Compound; Space group; Case; Functional; Mean atomic volume [Å³ per atom]; experiment
SnGe3Te4; Cm; +2.4% biaxial strain in the (001) plane; PBEsol; 28.0; -
MgGeN2; #156; ε_[0001] = -1.6%, uniaxial; r2SCAN+D3(BJ); 11.7; -
CdFe5O8; #216; -; SevenNet-l3i5 (machine-learned potential); 11.9; -
Sn2C3Si3; #156; -; RPBE; 16.0; -
AlNa3P2; #15; -3% biaxial strain parallel to (001); r2SCAN; 21.3; unstrained AlNa3P2 (Ibam): volume = 22.63 Å³/atom (diffraction)
trigonal Se; #154; +1% biaxial strain parallel to (0001); LDA; 23.1; unstrained Se (P3121): volume = 26.10 Å³/atom (diffraction)
ZnPbSSe; #156; pressure: 2 GPa; PBE; 27.6; -
AlSc2N3; #164; ε_[1-100] = +2%, uniaxial; MACE-MPA-0 (machine-learned potential); 10.6; -
Tl5Th3; #63; -; r2SCAN; 28.5; -
InAgNa2P2; #115; -; PET-OMAD-S (machine-learned potential); 21.0; -
Al2InPAs2; #44; -2.4% biaxial strain parallel to (010); PET-MAD-S 1.6 (machine-learned potential); 23.0; -
GeSi2O6; #21; +0.8% biaxial strain parallel to (010); rigid-ion Morse (force field); 15.0; -